Calculated properties

OsSbSe [P2$_{1}$/c] was studied in PBEsol, where its average volume per atom equals 19.8 Å³ per atom.
the IPZn$_{2}$(11$\bar{2}$0) surface [P3m1] (6.1 Å thick) was studied in PET-OMAD-S (machine-learned potential), where its γ$_{surf}$ equals 0.35 J m⁻².
Within RPBE, neutral Cu in an interstitial position (Cu$_{\mathrm{i}}$) in ordered Sn$_{0.375}$Ge$_{0.625}$ [Amm2] (32-atom supercell) is found to have an electronic DOS in a window of about ±0.4 eV centered on the Fermi energy of 0.132 states/eV per atom.
A sheet of ZnPTe3 [C2/m] (1 layer) was studied in optB88-vdW, where its EA equals 4.53 eV.
A sheet of InGaSe2 [P63mc] (1 layer) was studied in PBE+D3 (remark: doubtful), where its ionisation energy equals 5.86 eV.
Within vdW-DF2, a sheet of LiFeI4 [C2/m] (1 layer) is found to have a computed energy gap of 0.00 eV.
tungsten sulfoselenide (WSeS) [C2/m] was studied in rev-vdW-DF2, where its E$_{f}$ equals -0.78 eV/atom.
Within r²SCAN, the N$_{3}$Ti$_{2}$Zr(100) surface [C2/m] (19.6 Å thick) is found to have an average distance from each atom to its closest neighbor of 2.110 Å, an extent of the slab's atomic coordinates along the surface normal of 17.53 Å and a shortest interatomic distance d$_{min}$ of 1.982 Å.
Within rev-vdW-DF2, ordered W$_{0.5}$Mo$_{0.5}$N [P6$_{3}$/mmc] is found to have an electronic DOS in a window of about ±0.4 eV centered on the Fermi energy of 0.400 states/eV per atom.
N$_{6}$Sc$_{5}$Y [P2/m] was studied in mBJ (remark: doubtful), where its average electron effective mass equals 0.31 m₀.
Neutral Al on the Ti site (Al$_{\mathrm{Ti}}$) in Al$_{5}$CuNbTi [P4/mmm] (32-atom supercell) was studied in r²SCAN, where its electronic DOS in a window of about ±0.4 eV centered on the Fermi energy equals 0.487 states/eV per atom.
Within PBEsol+D3(BJ), C at the N position (C$_{\mathrm{N}}$) (site 1 of 3) in N$_{8}$Si$_{6}$Sr [Imm2] (12.5% C doping) is found to have a net spin magnetisation per cell of 1 μB and a highest spin moment of any atom of 0.210 μB.
Within LDA, a neutral vacant N site (Va$_{\mathrm{N}}$) (next to 3 Sn and 1 Zn) in zinc tin nitride (ZnSnN$_{2}$) [R3m] (28-atom supercell, referenced to the pure elements) (remark: doubtful: it includes the strain energy of another functional's geometry) is found to have an E$_{f}$ of 2.19 eV.
the AlGaS$_{3}$(001) surface [C2/m] (6.8 Å thick) was studied in r²SCAN, where its EA equals 4.45 eV.
the CdS$_{4}$SeZn$_{4}$(11$\bar{2}$0) surface [R3m] (7.8 Å thick) was studied in PBEsol, where its ionisation energy equals 5.95 eV.
Ti at the Ga position (Ti$_{\mathrm{Ga}}$) (site 1 of 3) in ordered Ga$_{0.75}$Al$_{0.25}$Sb [R3m] (1 of 12 replaced) was studied in PBE (remark: doubtful), where its energy of substitution equals 1.04 eV.
Within rigid-ion Morse (force field), the ordered Ge$_{0.5}$Si$_{0.5}$O$_{2}$(010) surface [P2$_{1}$/c] (6.5 Å thick) is found to have a γ$_{surf}$ of 1.86 J m⁻².
BaO$_{9}$Sr$_{2}$Ti$_{3}$ [P$\bar{3}$m1] was studied in PBEsol (remark: doubtful: it includes the strain energy of another functional's geometry), where its E$_{f}$ equals -3.21 eV/atom.
Within PBE, neutral Al on the Ni site (Al$_{\mathrm{Ni}}$) in Al$_{2}$CuNi [P4/mmm] (32-atom supercell) is found to have an electronic DOS in a window of about ±0.4 eV centered on the Fermi energy of 0.235 states/eV per atom.
the ordered Ge$_{0.75}$Si$_{0.25}$(11$\bar{2}$0) surface [R3m] (slab thickness 12.0 Å, H-passivated) was studied in PBEsol, where its EA equals 3.47 eV.
hexagonal molybdenum disilicide was studied in PBE (remark: doubtful: it includes the strain energy of another functional's geometry), where its E$_{f}$ equals -0.46 eV/atom. In experiments on MoSi2 (I4/mmm), the formation enthalpy is -134 kJ/mol, or -0.463 eV/atom (298 K).
Within PBEsol, a (100) film of SiO2 (about 8 Å thick, with Se for the outermost O) is found to have an ionisation energy of 5.79 eV.
Within PBEsol, B$_{4}$Co$_{2}$Mo [Immm] is found to have a lattice parameter a of 3.007 Å, a unit-cell parameter b of 3.034 Å, a c-axis length of 12.37 Å, a density ρ of 7.568 g/cm³, an average distance from each atom to its closest neighbor of 1.926 Å and a shortest interatomic distance d$_{min}$ of 1.783 Å. Measurements on it find a = 3.018, b = 3.079, c = 12.57 Å (diffraction, on the paper's own axes).
ordered Hf$_{0.5}$Ti$_{0.5}$N [P4/nmm] was studied in PET-OMAD-S (machine-learned potential) (remark: without LO-TO splitting), where its ω$_{max}$(Γ) equals 625 cm-1.
ordered Hf$_{0.5}$Zr$_{0.5}$O$_{2}$ [P$\bar{4}$m2] was studied in HSE06@PBE, where its computed maximum bandgap in the neighbourhood of the Fermi energy equals 6.318 eV and its computed gap between the highest occupied and lowest unoccupied levels equals 6.318 eV.
The (10$\bar{1}$0) face of molybdenum mononitride (MoN) [P6$_{3}$/mmc] (4.9 Å thick) was studied in PBEsol, where its average distance from each atom to its closest neighbor equals 2.068 Å, its extent of the slab's atomic coordinates along the surface normal equals 3.792 Å and its shortest interatomic distance d$_{min}$ equals 2.064 Å.
Within SevenNet-l3i5 (machine-learned potential), Sr2HfRuO6 [I4/m] (remark: without LO-TO splitting) is found to have an ω$_{max}$(Γ) of 784 cm-1.
the La$_{3}$Sc(100) surface [Imm2] (7.2 Å thick) was studied in optB88-vdW (remark: doubtful: it includes the strain energy of another functional's geometry), where its γ$_{surf}$ equals 0.88 J m⁻².
the LaNiSi(110) surface [I4$_{1}$md] (5.9 Å thick) was studied in PBE, where its E$_{vac}$ − E$_{F}$ equals 3.30 eV.
the chalcopyrite As$_{2}$MgSn(110) surface [I$\bar{4}$2d] (10.8 Å thick) was studied in rSCAN, where its ionisation energy equals 5.46 eV.
Within PBEsol, the L12 Ag$_{3}$Au(111) surface [Pm$\bar{3}$m] (4.7 Å thick) is found to have a computed energy gap of 0.00 eV.
Within SevenNet-0 (machine-learned potential), perovskite MgGeO3 [Pnma] (remark: without LO-TO splitting) is found to have an ω$_{max}$(Γ) of 722 cm-1. When MgGeO3 (R-3) is measured, the highest zone-centre phonon is 722 cm⁻¹ (powder, Raman and infrared spectroscopy).